At the PBEsol level, Au2Zn (Cmc21) shows a calculated energy gap of 0.0 eV.
According to OFR2, Mn3Mo intermetallic (Immm, no. 71) has a mean atomic volume of 12 Å3/atom.
At the r²SCAN level, FrTlBr2 (francium thallium bromide) (R-3m, no. 166) shows a cell length a of 4.985 Å, a c-axis lattice parameter of 24.53 Å, a density ρ of 5.540 g/cc, a mean NN distance of 3.465 Å and an average distance between Br and its 6 nearest neighbours of 3.536 Å.
According to HSE06, SrRuIrSe6 (P312) has a mean atomic volume of 23 Å3/atom.
According to r²SCAN, Sc2ZrPd3 (P4/mmm) has a cell length a of 3.253 Å, a c-axis lattice parameter of 10.21 Å, a density ρ of 7.691 g/cc and a mean NN distance of 2.838 Å.
At the HSE06 level, Sc2InN3 (scandium indium nitride) (P-3m1, no. 164) (ε_biax = -2.4% in the (0001) plane) shows a calculated Eg^dir of 3.129 eV.
At the PBEsol level, ordered Hg0.6Zn0.4Se (R3m, no. 160) shows a Hill shear modulus of 17.72 GPa, a Young's modulus E in the Hill approximation of 48.02 GPa, an elastic stiffness coefficient c11 of 79.63 GPa, an elastic stiffness coefficient c12 of 40.17 GPa, an elastic stiffness coefficient c13 of 39.95 GPa and an elastic stiffness coefficient c33 of 98.35 GPa.
At the LDA level, TaFe2In intermetallic (Fm-3m, no. 225) shows an electronic density of states near the Fermi level (within about 0.2 eV) of 0.303 states/eV per atom and an average vF of 1.968 10⁵ m/s.
According to HSE06, LaGd3Y4Bi4 intermetallic (C2/m, no. 12) has a magnetization M of 2.2 μB/atom.
According to PBEsol, InCu2Bi (Pmmn) has an E_form of 0.1 eV/atom.
According to PET-OMat-S+D3(BJ) (machine-learned potential), Sb2S3 (P-1) has an E_form of -0.3 eV/atom. Experiment gives Sb2S3 (amorphous, orange) a formation enthalpy of -147.3 kJ/mol (298 K).
According to SevenNet-0 (machine-learned potential), ZnZrPbO5 (zinc zirconium lead oxide) (P-1, no. 2) has a lowest optical phonon frequency at Γ (imaginary shown as negative) of 61.40 cm⁻¹.
According to MACE-MPA-0 (machine-learned potential), ZnMnF6 (R-3) (on the lattice of ZnIrF6) has a lowest optical phonon frequency at Γ (imaginary shown as negative) of 81.70 cm⁻¹.
At the r²SCAN level, CsGeH3 (R3m, no. 160) shows an elastic stiffness coefficient c13 of 6.36 GPa, an elastic stiffness coefficient c33 of 26.93 GPa, an elastic stiffness coefficient c44 of 3.14 GPa, a Voigt-Reuss-Hill Poisson ratio ν_VRH of 0.359, a speed of sound (longitudinal, polycrystalline) of 2.136 km/s and an isotropic aggregate VS of 1.003 km/s.
At the rSCAN level, Sc2ZnAl3 intermetallic (R-3m, no. 166) (remark: doubtful: it includes the strain energy of another functional's geometry) shows an E_form of -0.5 eV/atom.
At the r²SCAN level, CaLiAs (calcium lithium arsenide) (I4/mmm, no. 139) shows a density ρ of 3.087 g/cc, a mean NN distance of 2.879 Å, a cell length a of 4.141 Å, a c-axis lattice parameter of 15.30 Å and a mean As-site bond distance (CN = 9) of 2.936 Å.
At the PBEsol level, WRu2In intermetallic (P4/mmm, no. 123) shows an elastic stiffness coefficient c13 of 190.2 GPa, an elastic stiffness coefficient c33 of 257.2 GPa, an elastic stiffness coefficient c44 of 116.1 GPa, an orientationally averaged unscreened plasma frequency of 6.158 eV, an ab-plane unscreened plasma frequency of 6.236 eV and a c-axis Drude plasma frequency of 5.999 eV.
At the r²SCAN level, SnCdAgCuSTe3 (P1, no. 1) shows a highest zone-center phonon frequency of the computed cell of 292.1 cm⁻¹ and a mixing energy relative to Ag2CdSnSTe3 and Cu2CdSnSTe3 in the Cm structure of -2.199 meV per atom.
At the SCAN+rVV10 level, CoAuNi (I4mm) shows a magnetization M of 0.9 μB/atom.
According to LDA, CsCl-type CoTi has a magnetization M of 0.1 μB/atom.
According to r²SCAN, V4CN3 (Pmm2) has a mean atomic volume of 9 Å3/atom.
At the RPA@r2SCAN level, Ru3As2 (ruthenium arsenide) (P-3m1, no. 164) shows an E_form of -0.1 eV/atom.
At the r²SCAN level, CsScCdBr6 (cesium scandium cadmium bromide) (P312, no. 149) (lattice parameters set to CsScCdCl6 values) (remark: without LO-TO splitting) shows a top zone-centre optical mode of 281 cm⁻¹.
According to r²SCAN, RbSrMgIn intermetallic (F-43m, no. 216) has a mean atomic volume of 39 Å3/atom.
According to LDA, K4Na2AsBi (P-6m2) has a mean atomic volume of 33 Å3/atom.
According to PBEsol, Ag6Au2TeSe3 (R3) has an electronic density of states near the Fermi level (within about 0.4 eV) of 0.082 states/eV per atom, a Hill shear modulus of 11.18 GPa, a Young's modulus E in the Hill approximation of 31.75 GPa, a highest zone-center phonon frequency of the computed cell of 212.3 cm⁻¹, a mixing energy relative to Ag3AuSe2 and Ag3AuTe2 in the R32 structure of 0.939 meV per atom and a Voigt-Reuss-Hill Poisson ratio ν_VRH of 0.420.
According to r²SCAN, Ba4PbTe5 (I4/mmm) has a lowest optical phonon frequency at Γ (imaginary shown as negative) of -64.25 cm⁻¹.
At the r²SCAN level, HgTe (F-43m) (-1% uniaxial strain along [111]) shows a strain energy per atom of 0.522 meV per atom and a uniaxial stress (tension positive) of -0.489 GPa.
At the r²SCAN level, WIr3 intermetallic (Pm-3m, no. 221) shows a mean atomic volume of 15 Å3/atom. When WIr3 (P63/mmc) is measured, the volume is 14.35 Å³/atom (diffraction).
At the Hartree-Fock level, TlCd2BO3BrCl (R3) shows a lowest optical phonon frequency at Γ (imaginary shown as negative) of 19.88 cm⁻¹.
According to BEEF-vdW, ordered GaP0.5Sb0.5 (R3m, no. 160) (ε_biax = +2.4% in the (0001) plane) (remark: without LO-TO splitting) has a top zone-centre optical mode of 332 cm⁻¹.
According to HSE06, Hf2FeCu intermetallic (Fm-3m, no. 225) (remark: without LO-TO splitting) has a top zone-centre optical mode of 170 cm⁻¹.